[HSE12] AgF in P63/mmc, (10-10) surface, 5.3 Å film (remark: doubtful: the cell's symmetry or starting geometry may have kept it from a lower structure): ionization potential = 7.07 eV
[HSE06 hybrid DFT] rhombohedral Pb4SSe2Te in No. 160, (11-20)-oriented surface, thickness t = 10.8 Å: ionization potential = 4.91 eV
[HSE06 hybrid DFT] Pb3Sn2Se2Te3 in C2/m, (100) surface, 12.8 Å film: ionization potential = 4.49 eV
[DFT (PBEsol)] orthorhombic copper germanium sulphide in No. 44, (100)-oriented surface, thickness t = 5.6 Å: ionization potential = 5.20 eV
[HSE03] orthorhombic Pb3SeTe2 in No. 59, (100)-oriented surface, thickness t = 4.5 Å: ionization potential = 4.80 eV
[HISS] scheelite-type lutetium vanadate, (101)-oriented surface, thickness t = 9.0 Å: ionization potential = 7.76 eV
[r2SCAN meta-GGA] ThZrTiO6 in Cm, (010) surface, 5.8 Å film: ionization potential = 6.28 eV
[r2SCAN meta-GGA] Ba2MgSO6 in Fm-3m, (110) surface, 5.5 Å film: ionization potential = 4.86 eV
[DFT (PBEsol)] Rb2YScS4, (11-20)-oriented slab, around 8 angstroms thick, outermost rubidium swapped out for sodium: ionization potential = 4.42 eV
[HSE06 hybrid DFT] hexagonal YScCS in No. 186, (11-20)-oriented surface, thickness t = 5.3 Å: ionization potential = 3.94 eV
[MVS] monoclinic In3GaTe2Se2 in No. 6, two-dimensional (2D) nanosheet, 1L nanosheet (remark: doubtful): ionization potential = 6.19 eV
[r2SCAN meta-GGA] rhombohedral trimagnesium dinitride in No. 167, (11-20)-oriented surface, thickness t = 10.8 Å: ionization potential = 2.96 eV
[r2SCAN meta-GGA] cubic palladium phosphide sulfide in No. 198, (001)-oriented surface, thickness t = 11.6 Å: ionization potential = 5.24 eV
[r2SCAN+rVV10] trigonal Pb3Se2Te in No. 164, (10-10)-oriented surface, thickness t = 11.4 Å: ionization potential = 5.05 eV
[HSE06 hybrid DFT] trigonal MgSnCoF6 in No. 149, (11-20)-oriented surface, thickness t = 5.3 Å: ionization potential = 7.50 eV
[r2SCAN meta-GGA] tetragonal Ga2AsBi in No. 122, (110)-oriented surface, thickness t = 14.9 Å: ionization potential = 4.58 eV
[DFT-LDA] TaMoReSe6, two-dimensional (2D) nanosheet: ionization potential = 5.38 eV
[HSE06 hybrid DFT] hexagonal Y2NiAs2 in No. 194, (11-20)-oriented surface, thickness t = 6.1 Å: ionization potential = 4.06 eV
[DFT (PBEsol)] orthorhombic dimagnesium silicate in No. 70, (010)-oriented surface, thickness t = 9.3 Å: ionization potential = 7.37 eV
[r2SCAN meta-GGA] monoclinic TlCuBiCl6 in No. 5, (100)-oriented surface, thickness t = 10.4 Å: ionization potential = 6.97 eV
[DFT (PBEsol)] rhombohedral strontium titanium trioxide in No. 148, (10-11)-oriented surface, thickness t = 4.4 Å: ionization potential = 4.99 eV [expt.: SrTiO3 (cubic perovskite, Pm-3m): ionisation energy 7.5 eV ((001) face, photoelectron spectroscopy)]
[r2SCAN+rVV10] hexagonal KHBr2 in No. 194, (11-20)-oriented surface, thickness t = 7.7 Å: ionization potential = 6.44 eV
[HISS] KCuS in Pnma, (001) surface, 15.5 Å film: ionization potential = 4.88 eV
[DFT (PBEsol)] tungsten(IV) telluride, point defect Se_{Te} in a sheet, dopant: Se, 12.5% (remark: doubtful): ionization potential = 4.83 eV
[r2SCAN meta-GGA] triclinic SrCl4 in No. 2, (100)-oriented surface, thickness t = 10.2 Å: ionization potential = 7.62 eV
[HSE12] orthorhombic strontium molybdate(VI) in No. 63, (100)-oriented surface, thickness t = 7.6 Å: ionization potential = 8.86 eV
[BEEF-vdW] La2CrO6 in C2/c, (001) surface, 8.0 Å film: ionization potential = 5.51 eV
[DFT-LDA] cubic KBaSb in No. 216, (110)-oriented surface, thickness t = 17.3 Å: ionization potential = 3.25 eV
[r2SCAN+D3(BJ)] Si2Te2I in P-1, sheet, 4 layers: ionization potential = 5.01 eV
[r2SCAN+SOC] rhombohedral Ga3B2NP4 in No. 160, (11-20)-oriented surface, thickness t = 3.4 Å: ionization potential = 5.89 eV
[BEEF-vdW] monoclinic Ca2BiF in No. 14, (110)-oriented surface, thickness t = 10.6 Å: ionization potential = 4.12 eV
[HSE06 hybrid DFT] LiTl2TiCl6 in P-3m1, (10-10) surface, 17.8 Å film: ionization potential = 5.86 eV